Relaxed structures from a DFT study of interstitial W in Sb2Se3 (Pnma)

They can include metastable forms and reference structures, such as a clean host or a free molecule. Learned potentials proposed many of the starting structures, and made any amorphous part.

A periodic cell (Sb48Se72W, charge +5, atomic moments summing to 0.8 μB), relaxed in r2SCAN+rVV10:
121
Lattice="0 11.9659 11.609 0 11.9659 -11.609 -12.0115 0 11.609" pbc="T T T"
Se -0.607 10.979 -7.331
Se -0.601 14.975 -7.23
Sb -1.767 13.008 -5.258
Sb -1.852 8.945 -5.185
Sb -6.309 10.903 -4.103
Se -2.523 6.995 -3.455
Se -2.564 10.959 -3.507
Se -2.525 14.995 -3.515
Sb -0.338 2.986 -2.114
Sb -0.342 10.991 -1.913
Sb -0.298 14.964 -1.881
Sb -0.311 6.956 -1.799
Se -5.396 12.943 -1.829
Sb -0.311 18.975 -1.791
Se -5.473 9.024 -1.541
Se -5.423 16.862 -1.524
Sb -7.874 12.952 -1.32
Se -1.456 4.925 -0.595
Se -1.583 8.993 -0.588
Se -1.599 12.995 -0.649
Se -1.574 16.953 -0.59
Se -1.478 21 -0.569
Sb -7.853 8.901 -0.535
Sb -4.341 7.075 0.354
Sb -4.321 18.831 0.374
Sb -4.443 11.054 0.461
Sb -4.407 14.841 0.504
Se -10.324 11.157 0.784
W -8.696 13.044 1.281
Se -6.743 7.049 1.404
Se -6.93 11.085 1.443
Se -6.853 14.833 1.594
Se -3.485 5.089 2.182
Se -3.666 9.098 2.181
Se -3.625 16.806 2.205
Se -3.487 20.82 2.204
Se -3.567 12.928 2.286
Sb -11.763 12.84 2.388
Se -9.43 8.94 3.625
Se -9.451 16.946 3.58
Sb -5.651 5.047 3.745
Se -9.42 12.997 3.679
Sb -5.654 20.876 3.756
Sb -5.735 9.017 3.948
Sb -5.735 16.901 3.937
Sb -5.676 12.948 4.041
Se -0.617 6.963 4.136
Se -0.604 18.976 4.157
Se -0.688 10.984 4.323
Se -0.693 14.96 4.342
Se -4.467 3.054 5.098
Se -4.462 7.052 5.141
Se -4.485 22.856 5.122
Se -4.449 14.953 5.242
Se -4.468 18.867 5.158
Sb -10.235 6.85 5.289
Se -4.438 10.937 5.259
Sb -10.238 19.118 5.295
Sb -10.317 10.793 5.577
Sb -10.286 15.197 5.587
Sb -1.714 12.95 6.093
Se -7.554 5.063 6.311
Se -7.588 20.806 6.321
Sb -1.802 4.996 6.366
Sb -1.81 8.995 6.392
Sb -1.807 16.915 6.359
Se -7.567 8.968 6.49
Se -7.517 12.92 6.472
Se -7.564 16.888 6.457
Se -11.39 5.01 7.272
Se -11.374 8.949 7.273
Se -11.357 17.046 7.286
Se -11.378 12.96 7.35
Sb -6.284 3.004 7.491
Sb -6.369 6.947 7.791
Sb -6.383 18.911 7.763
Sb -6.35 10.942 7.885
Sb -6.365 14.909 7.871
Se -2.503 6.971 8.144
Se -2.516 10.949 8.081
Se -2.544 14.965 8.063
Se -8.622 3.09 8.983
Se -8.663 22.819 9.008
Se -8.583 18.868 9.333
Se -8.565 6.966 9.373
Se -8.546 10.964 9.387
Se -8.557 14.91 9.373
Sb -0.327 10.98 9.573
Se -5.389 8.942 10.142
Se -5.353 12.945 10.118
Se -5.387 16.934 10.123
Se -1.387 12.966 10.969
Sb -7.794 4.991 11.106
Sb -7.766 8.954 11.214
Sb -7.742 12.945 11.165
Sb -7.766 16.934 11.192
Sb -4.232 10.895 12.046
Sb -4.227 15.002 12.029
Se -10.197 2.768 12.186
Se -10.508 11.034 12.196
Se -10.504 14.916 12.196
Se -10.565 7.025 12.308
Se -10.529 18.882 12.285
Se -6.724 6.87 13.028
Se -6.605 10.934 13.139
Se -6.592 14.949 13.132
Sb -11.748 9.069 13.53
Sb -11.727 12.977 13.581
Sb -11.724 16.886 13.57
Se -3.389 12.94 13.822
Sb -11.734 5.166 13.923
Sb -11.667 20.78 13.873
Se -9.527 9.07 15.089
Se -9.539 12.989 15.116
Se -9.514 16.864 15.112
Sb -5.604 12.962 15.29
Sb -10.278 11.011 16.922
Sb -10.289 14.931 16.965
Se -7.508 12.941 17.85
Se -11.349 8.939 18.817
Se -11.411 12.951 18.889

A periodic cell (Sb24Se36W, charge +5, atomic moments summing to 0.7 μB), relaxed in r2SCAN+rVV10 with forces of up to 0.16 eV/Å left:
61
Lattice="0 0 -11.609 0 -11.9659 0 -12.0115 0 0" pbc="T T T"
Se -10.708 -1.065 -11.171
Sb -4.023 -1.042 -11.203
Sb -4.282 -9.029 -11.111
Sb -4.288 -5.016 -11.13
Se -10.672 -4.929 -10.96
Se -10.628 -9.009 -10.929
Sb -0.158 -10.923 -9.951
Se -6.657 -9.048 -10.024
Se -6.663 -5.01 -10.043
Sb -0.278 -3.041 -10.017
W -8.746 -1.016 -9.673
Se -6.376 -1.007 -9.726
Sb -11.854 -6.964 -9.644
Se -3.39 -11.008 -9.316
Se -3.475 -7.022 -9.32
Se -3.419 -3.028 -9.338
Se -9.35 -11.192 -8.293
Se -9.229 -2.819 -8.316
Se -9.557 -6.928 -8.149
Sb -5.634 -7.011 -7.794
Sb -5.584 -10.931 -7.562
Sb -5.641 -3.058 -7.53
Se -0.625 -9.018 -7.41
Se -0.686 -4.913 -7.377
Se -0.702 -0.999 -7.324
Se -4.442 -8.916 -6.282
Sb -10.282 -8.797 -6.332
Sb -10.351 -5.073 -6.305
Se -4.468 -5.066 -6.305
Se -4.442 -1.022 -6.281
Sb -10.419 -0.973 -6.15
Sb -1.77 -10.898 -5.488
Sb -1.799 -2.959 -5.475
Sb -1.796 -6.944 -5.438
Se -7.533 -11.04 -5.192
Se -7.543 -3.087 -5.169
Se -7.618 -7.061 -5.05
Se -11.224 -6.947 -4.568
Se -11.346 -10.981 -4.413
Se -11.397 -2.94 -4.352
Sb -6.376 -1.068 -3.817
Sb -6.399 -9.056 -3.75
Sb -6.396 -5.078 -3.747
Se -2.351 -8.921 -3.612
Se -2.419 -5.029 -3.617
Se -2.536 -0.949 -3.629
Sb -0.272 -0.948 -2.398
Se -8.62 -1.05 -2.275
Se -8.593 -9.064 -2.156
Se -8.586 -5.003 -2.146
Sb -0.251 -8.871 -1.885
Sb -0.305 -5.039 -1.949
Se -5.396 -11.088 -1.378
Se -5.398 -7.034 -1.421
Se -5.377 -2.962 -1.368
Se -1.579 -2.952 -0.808
Se -1.555 -10.869 -0.748
Se -1.596 -6.95 -0.631
Sb -7.824 -11.037 -0.517
Sb -7.806 -3.056 -0.486
Sb -7.696 -7.05 -0.23

A periodic cell (Sb24Se36W, charge +5, atomic moments summing to 0.8 μB), relaxed in r2SCAN+rVV10 with forces of up to 0.15 eV/Å left:
61
Lattice="0 0 -11.609 0 -11.9659 0 -12.0115 0 0" pbc="T T T"
Sb -4.273 -9 -11.087
Se -10.691 -4.959 -11.124
Sb -4.086 -5.011 -11.089
Sb -4.245 -1.029 -11.062
Se -10.553 -8.972 -10.903
Se -10.621 -1.006 -10.916
Se -6.681 -9.056 -10.036
Sb -0.202 -2.915 -9.989
Se -6.627 -1.126 -10.009
Sb -11.981 -7.043 -9.789
Se -6.392 -5.271 -9.7
W -8.719 -4.663 -9.693
Sb -11.817 -10.946 -9.587
Se -3.468 -11.032 -9.261
Se -3.433 -7.084 -9.265
Se -3.369 -3.042 -9.277
Se -9.4 -6.56 -8.375
Se -9.238 -2.986 -8.222
Se -9.512 -10.949 -8.096
Sb -5.628 -11.074 -7.736
Sb -5.597 -7.145 -7.527
Sb -5.578 -3.037 -7.522
Se -0.626 -8.831 -7.381
Se -0.724 -4.873 -7.306
Se -0.601 -0.981 -7.305
Sb -10.29 -9.021 -6.329
Se -4.421 -5.095 -6.273
Se -4.441 -9.162 -6.242
Se -4.439 -1.023 -6.248
Sb -10.272 -0.755 -6.18
Sb -10.443 -4.891 -6.146
Sb -1.775 -10.83 -5.364
Sb -1.774 -6.836 -5.442
Sb -1.75 -2.823 -5.438
Se -7.474 -3.135 -5.18
Se -7.53 -7.141 -5.132
Se -7.604 -11.138 -4.986
Se -11.196 -10.817 -4.491
Se -11.327 -6.838 -4.383
Se -11.348 -2.953 -4.322
Sb -6.327 -5.149 -3.815
Sb -6.363 -9.12 -3.713
Sb -6.349 -1.144 -3.728
Se -2.352 -8.895 -3.564
Se -2.534 -4.909 -3.584
Se -2.343 -0.836 -3.563
Se -8.578 -5.098 -2.289
Sb -0.281 -4.928 -2.326
Se -8.554 -9.066 -2.13
Se -8.557 -1.229 -2.093
Sb -0.276 -8.931 -1.833
Sb -0.232 -0.806 -1.849
Se -5.377 -11.085 -1.401
Se -5.356 -7.027 -1.371
Se -5.331 -3.176 -1.347
Se -1.546 -2.846 -0.765
Se -1.578 -10.863 -0.571
Se -1.469 -6.9 -0.65
Sb -7.761 -3.197 -0.56
Sb -7.778 -7.176 -0.47
Sb -7.653 -11.105 -0.166

A periodic cell (Sb24Se36W, charge +2, atomic moments summing to 1.7 μB), relaxed in r2SCAN+rVV10 with forces of up to 0.11 eV/Å left:
61
Lattice="0 0 -11.609 0 -11.9659 0 -12.0115 0 0" pbc="T T T"
Sb -4.3 -4.958 -11.191
Sb -4.257 -8.958 -11.127
Se -10.561 -5.092 -11.075
Sb -4.252 -0.954 -11.103
Se -10.531 -9.125 -10.959
Se -10.541 -1.018 -10.963
Se -6.642 -4.954 -10.067
Se -6.666 -0.933 -10.076
Se -6.639 -8.978 -10.034
Sb -11.78 -7.083 -9.751
Sb -11.812 -3.06 -9.794
Sb -11.803 -11.046 -9.586
Se -3.466 -6.967 -9.341
Se -3.488 -2.943 -9.33
Se -3.466 -10.944 -9.244
Se -9.445 -7.11 -8.32
Se -9.484 -3.004 -8.329
Se -9.541 -11.025 -8.072
Sb -5.635 -6.951 -7.856
Sb -5.658 -2.922 -7.825
Sb -5.618 -10.902 -7.644
Se -0.693 -5.051 -7.474
Se -0.608 -8.984 -7.281
Se -0.629 -1.1 -7.298
Sb -10.205 -5.07 -6.936
Se -4.49 -4.894 -6.421
Sb -10.237 -9.119 -6.266
Se -4.551 -8.85 -6.302
Sb -10.259 -1.056 -6.287
Se -4.559 -0.999 -6.304
Sb -1.713 -11.017 -5.417
Sb -1.649 -6.99 -5.338
Sb -1.687 -3.1 -5.318
Se -7.599 -10.991 -5.105
Se -7.714 -6.796 -5.136
Se -7.736 -3.252 -5.115
Se -11.281 -11.044 -4.444
W -9.575 -5.047 -4.412
Se -11.222 -3.082 -4.197
Se -11.24 -6.954 -4.06
Sb -6.145 -5.008 -3.923
Sb -6.528 -8.994 -3.698
Sb -6.488 -1.047 -3.709
Se -2.389 -9 -3.605
Se -2.407 -1.078 -3.602
Se -2.509 -5.042 -3.531
Se -8.373 -4.983 -2.176
Se -8.633 -0.979 -2.156
Se -8.661 -8.937 -2.143
Sb -0.307 -9.039 -1.883
Sb -0.337 -5.071 -1.948
Sb -0.312 -1.014 -1.897
Se -5.431 -10.92 -1.561
Se -5.376 -6.999 -1.387
Se -5.367 -2.912 -1.404
Se -1.616 -11.007 -0.639
Se -1.587 -7.08 -0.609
Se -1.575 -2.946 -0.615
Sb -7.779 -10.942 -0.414
Sb -7.755 -7.034 -0.29
Sb -7.735 -2.869 -0.301

A periodic cell (Sb48Se72W, charge +2, atomic moments summing to 1.7 μB), relaxed in r2SCAN+rVV10:
121
Lattice="0 11.9659 11.609 0 11.9659 -11.609 -12.0115 0 11.609" pbc="T T T"
Se -0.597 10.89 -7.333
Se -0.637 14.923 -7.307
Sb -1.713 12.844 -5.424
Sb -1.619 8.855 -5.323
Sb -6.339 10.962 -3.834
Se -2.402 10.843 -3.596
Se -2.525 14.846 -3.607
Se -2.48 6.967 -3.517
Se -8.551 10.94 -2.305
Sb -0.35 18.922 -2.111
Sb -0.367 14.874 -2.042
Sb -0.299 3.007 -1.896
Sb -0.338 6.93 -1.873
Sb -0.306 10.905 -1.873
Se -5.412 13.004 -1.6
Se -5.371 8.971 -1.54
Se -5.375 16.933 -1.414
Se -1.524 16.897 -0.71
Se -1.541 20.96 -0.713
Se -1.567 4.945 -0.575
Se -1.559 8.981 -0.558
Se -1.566 12.9 -0.649
Sb -7.768 8.954 -0.52
Sb -7.767 12.898 -0.479
Sb -4.29 6.974 0.346
Se -10.495 11.023 0.528
Sb -4.266 10.977 0.466
Sb -4.25 14.977 0.463
Sb -4.252 18.964 0.484
Se -6.645 6.982 1.439
Se -6.672 10.962 1.459
Se -6.646 14.905 1.501
Sb -11.691 12.961 1.971
Se -3.486 5.007 2.225
Se -3.51 8.98 2.226
Se -3.491 12.925 2.279
Se -3.457 16.92 2.251
Se -3.459 20.978 2.258
Se -9.435 9.028 3.237
Se -9.482 12.97 3.511
Se -9.489 16.953 3.561
Sb -5.658 5.021 3.696
Sb -5.676 8.966 3.733
Sb -5.65 12.935 3.876
Sb -5.633 16.947 3.863
Sb -5.633 20.97 3.874
Se -0.664 18.918 4.057
Se -0.652 6.954 4.328
Se -0.635 10.961 4.305
Se -0.592 15.015 4.298
Sb -10.175 6.934 4.609
Se -4.561 3.087 5.223
Se -4.508 7.016 5.159
Se -4.564 10.901 5.226
Se -4.439 14.939 5.202
Se -4.418 18.955 5.166
Se -4.445 22.975 5.213
Sb -10.231 11.016 5.291
Sb -10.264 14.944 5.36
Sb -10.266 18.926 5.364
Sb -1.766 4.919 6.222
Sb -1.774 8.988 6.216
Sb -1.722 13.026 6.185
Sb -1.615 17.003 6.265
Se -7.561 12.928 6.447
Se -7.51 16.935 6.389
Se -7.508 20.921 6.396
Se -7.547 1.012 6.456
Se -7.691 5.186 6.451
Se -7.715 8.769 6.461
W -9.541 6.95 7.145
Se -11.314 12.871 7.209
Se -11.397 16.903 7.302
Se -11.179 8.914 7.375
Se -11.213 5.055 7.506
Sb -6.217 6.989 7.76
Sb -6.344 14.929 7.751
Sb -6.321 18.928 7.754
Sb -6.473 2.986 7.911
Sb -6.456 10.938 7.886
Se -2.558 6.957 8.011
Se -2.531 11.034 7.996
Se -2.406 15.037 8.006
Se -8.534 14.975 9.308
Se -8.527 18.927 9.283
Se -8.619 3.006 9.427
Se -8.409 6.988 9.436
Se -8.586 10.987 9.444
Sb -0.384 11.007 9.584
Se -5.369 12.967 10.087
Se -5.355 16.947 10.089
Se -5.354 9.018 10.203
Se -1.595 12.984 10.961
Sb -7.751 13.036 11.141
Sb -7.755 16.96 11.102
Sb -7.731 4.896 11.318
Sb -7.7 9.108 11.341
Sb -4.223 10.981 12.06
Se -10.476 14.865 12.143
Sb -4.258 14.927 12.052
Se -10.522 18.938 12.067
Se -10.489 2.995 12.271
Se -10.485 6.963 12.253
Se -10.48 10.946 12.297
Se -6.638 11.022 13.098
Se -6.639 14.983 13.113
Se -6.628 6.986 13.157
Sb -11.719 16.915 13.345
Sb -11.737 20.961 13.366
Sb -11.678 4.994 13.637
Sb -11.688 8.944 13.626
Sb -11.682 12.958 13.592
Se -3.488 12.999 13.904
Se -9.402 16.857 14.835
Se -9.492 8.934 15.17
Se -9.482 12.943 15.153
Sb -5.643 13.032 15.499
Sb -10.24 14.862 16.943
Sb -10.266 10.919 16.977
Se -11.314 13.017 18.819
Se -11.4 8.981 18.905

A periodic cell (Sb24Se36W), relaxed in r2SCAN+rVV10 with forces of up to 0.14 eV/Å left:
61
Lattice="0 0 -11.609 0 -11.9659 0 -12.0115 0 0" pbc="T T T"
Sb -4.248 -5.096 -11.27
Sb -4.258 -8.994 -11.104
Se -10.427 -8.946 -10.964
W -6.262 -2.333 -11.025
Se -10.485 -5.033 -10.897
Se -10.547 -0.962 -10.933
Se -6.665 -4.829 -10.297
Se -6.627 -9.06 -10.071
Se -3.982 -2.866 -9.688
Sb -11.7 -10.881 -9.582
Sb -11.708 -7.033 -9.617
Sb -11.733 -3.001 -9.611
Se -3.471 -11.077 -9.481
Se -3.443 -6.986 -9.399
Se -7.28 -1.264 -9.197
Se -9.558 -10.872 -8.004
Se -9.539 -6.98 -8.014
Se -9.59 -3.018 -7.994
Sb -5.59 -10.973 -7.854
Sb -5.617 -7.007 -7.772
Sb -5.786 -3.146 -7.475
Se -0.664 -0.935 -7.278
Se -0.672 -8.935 -7.182
Se -0.672 -4.955 -7.245
Se -4.421 -8.98 -6.492
Se -4.429 -1.074 -6.459
Se -4.318 -5.1 -6.365
Sb -10.279 -8.93 -6.183
Sb -10.298 -5.024 -6.206
Sb -10.302 -0.956 -6.229
Se -7.51 -11.025 -5.275
Sb -1.75 -10.87 -5.291
Se -7.507 -6.952 -5.258
Sb -1.732 -6.904 -5.292
Sb -1.715 -2.932 -5.313
Se -7.496 -3.088 -5.184
Se -11.374 -10.944 -4.264
Se -11.351 -6.934 -4.263
Se -11.342 -2.942 -4.278
Sb -6.239 -1.006 -3.922
Sb -6.476 -9.006 -3.82
Sb -6.264 -5.073 -3.809
Se -2.465 -8.907 -3.482
Se -2.438 -4.913 -3.481
Se -2.458 -0.949 -3.51
Se -8.619 -0.977 -2.553
Se -8.599 -9.042 -2.293
Se -8.528 -5.068 -2.348
Sb -0.235 -8.866 -1.952
Sb -0.289 -0.92 -1.951
Sb -0.241 -4.907 -1.934
Se -5.27 -10.952 -1.793
Se -5.223 -2.94 -1.662
Se -5.382 -7.06 -1.556
Sb -8.681 -2.943 -0.727
Se -1.421 -10.826 -0.618
Sb -7.81 -7.192 -0.571
Se -1.475 -6.897 -0.599
Se -1.463 -2.947 -0.585
Sb -7.373 -11.803 -0.395
Sb -4.057 -0.825 -0.085

A periodic cell (Sb48Se72W), relaxed in r2SCAN+rVV10:
121
Lattice="0 11.9659 11.609 0 11.9659 -11.609 -12.0115 0 11.609" pbc="T T T"
Se -0.656 10.956 -7.309
Se -0.641 14.989 -7.256
Sb -1.747 8.946 -5.367
Sb -1.73 12.969 -5.347
Sb -6.259 10.913 -4.023
Se -2.498 6.944 -3.562
Se -2.484 10.959 -3.571
Se -2.482 14.959 -3.539
Sb -0.344 2.942 -1.997
Sb -0.308 6.935 -1.999
Sb -0.297 10.933 -2.01
Sb -0.27 14.975 -2.003
Sb -0.3 18.941 -1.966
Se -5.254 12.96 -1.779
Se -5.238 9.02 -1.681
Se -5.386 16.869 -1.532
Se -1.429 12.989 -0.668
Se -1.513 4.957 -0.644
Se -1.477 8.925 -0.647
Se -1.491 16.942 -0.628
Se -1.522 20.918 -0.602
Sb -7.381 12.096 -0.426
Sb -4.09 11.072 -0.146
Sb -4.211 6.843 0.346
Sb -4.266 18.89 0.422
Sb -4.222 14.895 0.5
W -6.296 9.593 0.565
Se -10.561 10.987 0.657
Se -6.673 7.091 1.232
Se -6.599 14.798 1.527
Se -6.62 18.874 1.523
Se -4.035 9.044 1.945
Sb -11.698 13.026 2.011
Se -3.467 12.813 2.118
Se -3.469 4.973 2.191
Se -3.447 16.874 2.243
Se -3.449 20.896 2.212
Se -7.279 10.675 2.389
Se -9.47 16.933 3.539
Se -9.578 8.877 3.601
Se -9.54 13.001 3.586
Sb -5.673 16.828 3.72
Sb -5.654 20.859 3.747
Sb -5.551 12.867 3.752
Sb -5.603 4.992 3.886
Sb -5.826 8.809 4.184
Se -0.624 6.968 4.302
Se -0.64 10.944 4.291
Se -0.657 14.886 4.327
Se -0.685 18.887 4.32
Se -4.434 2.986 5.113
Se -4.41 10.808 5.141
Se -4.447 14.869 5.13
Se -4.452 18.875 5.089
Se -4.463 22.924 5.113
Se -4.324 6.852 5.27
Sb -10.25 18.943 5.335
Sb -10.316 6.885 5.38
Sb -10.293 10.957 5.361
Sb -10.258 14.977 5.377
Sb -1.749 12.94 6.25
Sb -1.773 16.908 6.237
Se -7.522 0.967 6.332
Se -7.507 5.001 6.341
Sb -1.716 4.992 6.286
Sb -1.705 8.952 6.264
Se -7.484 20.848 6.305
Se -7.497 12.862 6.382
Se -7.5 16.896 6.394
Se -7.526 8.91 6.501
Se -11.398 4.906 7.283
Se -11.374 8.939 7.294
Se -11.348 12.951 7.295
Se -11.336 16.987 7.313
Sb -6.344 14.874 7.736
Sb -6.244 18.896 7.658
Sb -6.457 2.961 7.803
Sb -6.323 10.939 7.843
Sb -6.331 6.85 7.879
Se -2.48 6.987 8.101
Se -2.516 10.928 8.07
Se -2.539 14.912 8.063
Se -8.623 22.953 9.019
Se -8.499 18.88 9.188
Se -8.571 2.893 9.327
Se -8.517 14.886 9.298
Se -8.527 6.891 9.371
Se -8.501 10.888 9.363
Sb -0.349 10.939 9.633
Se -5.378 16.891 10.034
Se -5.358 8.893 10.128
Se -5.356 12.916 10.081
Sb -8.705 20.996 10.83
Se -1.533 12.94 10.987
Sb -7.793 4.706 11.073
Sb -7.778 16.945 11.051
Sb -7.735 8.855 11.196
Sb -7.729 12.911 11.158
Sb -4.237 10.921 12.031
Sb -4.26 14.916 12.016
Se -10.459 2.979 12.227
Se -10.446 6.949 12.218
Se -10.449 10.93 12.209
Se -10.434 14.946 12.23
Se -10.492 18.879 12.281
Se -6.627 10.931 13.075
Se -6.645 14.961 13.053
Sb -11.633 4.97 13.563
Sb -11.655 8.945 13.557
Sb -11.633 12.935 13.555
Sb -11.696 16.879 13.593
Sb -11.725 20.904 13.599
Se -3.475 12.935 13.818
Se -9.473 8.954 15.121
Se -9.475 12.937 15.135
Se -9.522 16.898 15.168
Sb -5.658 12.969 15.373
Sb -10.262 10.939 16.931
Sb -10.278 14.909 16.969
Se -11.324 8.962 18.9
Se -11.387 12.908 18.911

A periodic cell (Sb24Se36W, charge +1, atomic moments summing to 0.6 μB), relaxed in r2SCAN+rVV10 with forces of up to 0.13 eV/Å left:
61
Lattice="0 0 -11.609 0 -11.9659 0 -12.0115 0 0" pbc="T T T"
Sb -4.004 -0.777 -11.594
Sb -4.24 -5.106 -11.264
Sb -4.256 -8.974 -11.117
Se -10.477 -4.954 -10.962
W -6.196 -2.328 -10.963
Se -10.517 -1.023 -10.992
Se -10.451 -8.943 -10.948
Se -6.638 -4.813 -10.24
Se -6.635 -9.068 -10.094
Se -3.958 -2.854 -9.654
Sb -11.669 -10.906 -9.567
Sb -11.661 -6.996 -9.582
Sb -11.736 -2.989 -9.628
Se -3.475 -11.046 -9.451
Se -3.449 -6.992 -9.387
Se -7.286 -1.278 -9.164
Se -9.526 -10.897 -8.022
Se -9.494 -6.948 -8.035
Se -9.603 -3.02 -8.013
Sb -5.612 -10.977 -7.82
Sb -5.627 -7.024 -7.76
Sb -5.803 -3.144 -7.448
Se -0.638 -8.938 -7.316
Se -0.669 -4.958 -7.262
Se -0.661 -0.936 -7.289
Se -4.429 -8.994 -6.48
Se -4.446 -1.056 -6.436
Se -4.359 -5.133 -6.327
Sb -10.277 -8.934 -6.226
Sb -10.299 -5.018 -6.208
Sb -10.3 -0.963 -6.233
Se -7.523 -11.012 -5.251
Sb -1.746 -10.882 -5.307
Sb -1.742 -6.905 -5.312
Sb -1.721 -2.93 -5.349
Se -7.545 -6.972 -5.235
Se -7.52 -3.071 -5.191
Se -11.36 -10.92 -4.31
Se -11.351 -6.955 -4.311
Se -11.358 -2.947 -4.295
Sb -6.251 -0.998 -3.919
Sb -6.465 -9.006 -3.793
Sb -6.307 -5.081 -3.829
Se -2.459 -8.914 -3.501
Se -2.469 -4.932 -3.527
Se -2.475 -0.934 -3.548
Se -8.617 -0.978 -2.517
Se -8.583 -9.067 -2.258
Se -8.579 -5.07 -2.342
Sb -0.244 -8.856 -1.951
Sb -0.287 -4.918 -1.963
Sb -0.307 -0.92 -1.973
Se -5.245 -10.972 -1.775
Se -5.282 -2.962 -1.619
Se -5.394 -7.037 -1.529
Sb -8.571 -2.964 -0.723
Se -1.419 -10.824 -0.628
Se -1.494 -6.892 -0.607
Se -1.504 -2.937 -0.64
Sb -7.811 -7.237 -0.523
Sb -7.334 -11.78 -0.357

A periodic cell (Sb24Se36W, charge -1, atomic moments summing to 2.2 μB), relaxed in r2SCAN+rVV10 with forces of up to 0.14 eV/Å left:
61
Lattice="0 0 -11.609 0 -11.9659 0 -12.0115 0 0" pbc="T T T"
Sb -4.33 -4.93 -11.24
Sb -4.272 -8.896 -11.084
W -6.127 -2.389 -11.071
Se -10.506 -4.976 -10.955
Se -10.521 -1.057 -10.965
Se -10.455 -8.963 -10.936
Se -6.651 -9.022 -10.101
Se -6.687 -4.81 -10.138
Sb -11.687 -10.923 -9.558
Sb -11.7 -7.026 -9.588
Sb -11.78 -3.018 -9.617
Se -3.849 -2.814 -9.6
Se -3.531 -11.054 -9.476
Se -3.421 -6.965 -9.379
Se -7.149 -1.211 -9.092
Se -9.518 -6.954 -8.054
Se -9.534 -10.915 -8.03
Se -9.63 -3.052 -8.042
Sb -5.677 -11.014 -7.816
Sb -5.561 -7.013 -7.679
Sb -5.781 -3.022 -7.51
Se -0.63 -8.954 -7.33
Se -0.69 -4.982 -7.264
Se -0.651 -0.959 -7.296
Se -4.376 -8.976 -6.419
Se -4.449 -0.985 -6.376
Se -4.341 -5.128 -6.271
Sb -10.272 -0.987 -6.258
Sb -10.259 -8.935 -6.215
Sb -10.303 -5.019 -6.232
Se -7.57 -10.973 -5.262
Sb -1.739 -10.886 -5.301
Se -7.557 -6.989 -5.272
Sb -1.775 -6.93 -5.329
Sb -1.727 -2.951 -5.346
Se -7.544 -3.064 -5.233
Se -11.34 -10.942 -4.323
Se -11.36 -6.979 -4.316
Se -11.355 -2.958 -4.313
Sb -6.472 -8.995 -3.84
Sb -6.329 -5.043 -3.824
Sb -6.313 -1.028 -3.834
Se -2.436 -8.937 -3.486
Se -2.449 -4.96 -3.529
Se -2.449 -0.94 -3.544
Se -8.678 -0.977 -2.475
Se -8.608 -5.071 -2.36
Se -8.583 -9.058 -2.264
Sb -0.199 -8.855 -1.971
Sb -0.259 -4.943 -1.974
Sb -0.282 -0.923 -1.957
Se -5.282 -10.983 -1.782
Se -5.269 -2.962 -1.828
Se -5.411 -7.002 -1.535
Sb -8.54 -2.987 -0.696
Se -1.509 -2.952 -0.669
Se -1.396 -10.828 -0.647
Se -1.485 -6.911 -0.633
Sb -7.806 -7.236 -0.53
Sb -7.309 -11.867 -0.284
Sb -3.983 -0.782 -0.004

A periodic cell (Sb24Se36W, charge -4), relaxed in r2SCAN+rVV10 with forces of up to 0.15 eV/Å left:
61
Lattice="0 0 -11.609 0 -11.9659 0 -12.0115 0 0" pbc="T T T"
Sb -4.178 -4.966 -11.244
Sb -4.293 -1.05 -11.194
Sb -4.256 -8.952 -11.145
Se -10.377 -8.929 -11.072
Se -10.379 -5 -11.147
Se -10.286 -1.195 -11.09
Se -6.657 -4.975 -10.197
Se -6.707 -1.024 -10.163
Se -6.66 -8.972 -10.129
Sb -11.664 -11.039 -9.797
Sb -11.491 -3.08 -9.715
Sb -11.682 -7.111 -9.625
Se -3.597 -11.039 -9.376
Se -3.565 -6.917 -9.372
Se -3.529 -2.982 -9.362
Se -1.056 -9.191 -8.299
Se -9.378 -3.095 -8.105
Se -9.693 -10.755 -7.899
Se -9.603 -7.058 -7.926
Sb -5.752 -10.947 -7.806
Sb -5.736 -6.886 -7.784
Sb -5.733 -2.994 -7.823
Se -0.621 -0.803 -7.529
Se -0.642 -5.017 -7.237
Se -4.506 -8.906 -6.514
Se -4.445 -4.925 -6.498
Se -4.523 -0.993 -6.504
Sb -10.229 -4.872 -6.36
W -0.023 -10.411 -6.269
Sb -10.417 -0.688 -6.086
Sb -9.98 -8.807 -5.747
Sb -1.193 -7.95 -5.529
Sb -1.772 -3.243 -5.322
Se -7.488 -11.02 -5.153
Sb -2.464 -10.925 -5.212
Se -7.492 -3.031 -5.157
Se -7.375 -6.932 -5.141
Se -11.42 -2.873 -4.332
Se -11.205 -6.977 -4.018
Sb -6.257 -8.997 -3.803
Sb -6.198 -4.949 -3.792
Sb -6.286 -1.044 -3.828
Se -11.271 -10.796 -3.713
Se -2.539 -5.043 -3.599
Se -2.559 -1.002 -3.46
Se -2.643 -8.972 -3.355
Se -8.448 -8.94 -2.288
Se -8.459 -5.003 -2.323
Se -8.478 -1.018 -2.297
Sb -0.352 -0.916 -2.056
Sb -0.311 -8.976 -2.008
Sb -0.492 -4.904 -1.887
Se -5.349 -10.959 -1.521
Se -5.311 -6.981 -1.513
Se -5.363 -2.986 -1.511
Sb -7.755 -10.993 -0.508
Se -1.508 -10.964 -0.515
Sb -7.731 -6.934 -0.463
Se -1.674 -6.753 -0.468
Se -1.586 -2.956 -0.483
Sb -7.814 -3.048 -0.429
